Calculated properties

Formula	Space group	Case	Functional	Remark	Result	measured
CaCdCo4O8	F-43m	-	PBE	doubtful	orientationally averaged effective hole mass (harmonic average) 5.409 m_0	-
La2Cl3Br3	No. 6	+5.4% shear strain between [010] and [001]	PBE	-	orientationally averaged effective hole mass (harmonic average) 0.996 m_0; E_strained − E_unstrained 5.767 meV/atom; shear stress component 1.141 GPa	-
rock-salt CaS	Fm-3m	-	r2SCAN	-	orientationally averaged effective hole mass (harmonic average) 0.524 m_0	-
TiSnPb2O6	No. 25	+6.75% shear strain between [100] and [001]	PBE	doubtful	orientationally averaged effective hole mass (harmonic average) 0.719 m_0	-
Al3GaN4	No. 12	-	PBEsol	-	orientationally averaged effective hole mass (harmonic average) 0.508 m_0	-
GaAlSc4N6	No. 5	on the lattice of Sc4AlInN6	r2SCAN	-	orientationally averaged effective hole mass (harmonic average) 0.479 m_0	-
BiSbTe3	No. 26	-0.8% biaxial strain in the (001) plane	PBE+D3(BJ)	doubtful: the gap is so narrow that the bands may be inverted	orientationally averaged effective hole mass (harmonic average) 0.137 m_0	BiSbTe3 (R-3m): hole mass = 0.14 m_e (single crystal, cyclotron mass, field normal to sample surface, p-type metallic sample, Shubnikov-de Haas oscillations)
PtZrS4	No. 12	+1.6% uniaxial strain along [001], other dimensions held	rVV10	-	orientationally averaged effective hole mass (harmonic average) 0.835 m_0; E_strained − E_unstrained 1.560 meV/atom; axial stress under uniaxial loading (tensile positive) 1.442 GPa	-
NiKPS4	No. 136	+3% biaxial strain in the (001) plane	r2SCAN	doubtful	orientationally averaged effective hole mass (harmonic average) 4.494 m_0	-
Al3In2NP4	No. 8	-2% biaxial strain in the (010) plane	PBEsol	-	orientationally averaged effective hole mass (harmonic average) 0.440 m_0; E_strained − E_unstrained 9.190 meV/atom; mean in-plane normal stress in the tension-positive convention -3.685 GPa	-
zirconium(IV) oxide (ZrO2)	No. 62	-	PBE	doubtful	orientationally averaged effective hole mass (harmonic average) 4.392 m_0	-
PbCd5S3Se3	Cm	-	r2SCAN	doubtful	orientationally averaged effective hole mass (harmonic average) 0.852 m_0	-
zinc monoselenide (ZnSe)	No. 181	-	PBEsol	doubtful	orientationally averaged effective hole mass (harmonic average) 0.380 m_0	ZnSe (zincblende, F-43m): hole mass = 0.6 m_e (300 K)
Mg3SSeTe	No. 156	at 0.5 GPa	PBE	-	orientationally averaged effective hole mass (harmonic average) 0.469 m_0	-
AlZnScO4	No. 160	+1.5% biaxial strain in the (0001) plane	PBE	doubtful	orientationally averaged effective hole mass (harmonic average) 1.737 m_0	-
SnWO5	Pm	+2.25% biaxial strain in the (010) plane	rSCAN	-	orientationally averaged effective hole mass (harmonic average) 2.012 m_0	-
Al2Ga4P3As3	No. 156	-1% uniaxial strain along [11-20]	PBEsol	-	orientationally averaged effective hole mass (harmonic average) 0.223 m_0; E_strained − E_unstrained 0.883 meV/atom; axial stress under uniaxial loading (tensile positive) -1.247 GPa	-
ScZnInO4	R3m	+3% shear strain between [0001] and [1-100]	PBE	-	orientationally averaged effective hole mass (harmonic average) 1.302 m_0; E_strained − E_unstrained 1.864 meV/atom; shear stress component 1.509 GPa	-
KAgCl2	P4/mmm	-	vdW-DF	doubtful	orientationally averaged effective hole mass (harmonic average) 1.013 m_0	-
InGa4N5	No. 166	+0.5% biaxial strain in the (0001) plane	PBEsol	-	orientationally averaged effective hole mass (harmonic average) 0.635 m_0; E_strained − E_unstrained 0.803 meV/atom; mean in-plane normal stress in the tension-positive convention 2.554 GPa	-
Mo4SSe7	No. 6	+2.4% uniaxial strain along [100], other dimensions held	rVV10	-	orientationally averaged effective hole mass (harmonic average) 0.842 m_0	-
Ge3Si7	No. 8	+2.4% uniaxial strain along [100], other dimensions held	GFN1-xTB (tight binding)	-	orientationally averaged effective hole mass (harmonic average) 0.237 m_0; E_strained − E_unstrained 5.616 meV/atom; axial stress under uniaxial loading (tensile positive) 3.228 GPa	-
3R-WS2	R3m	-3.6% biaxial strain in the (0001) plane	vdW-DF-C09	-	orientationally averaged effective hole mass (harmonic average) 0.812 m_0; E_strained − E_unstrained 45.96 meV/atom; mean in-plane normal stress in the tension-positive convention -12.40 GPa	WS2 (single layer, P63/mmc): hole mass = 0.39 m_e (monolayer, film, 300 K, parabolic fit of ARPES bands)
monocalcium silicate (CaSiO3)	No. 62	-	LDA	doubtful	orientationally averaged effective hole mass (harmonic average) 1.020 m_0	-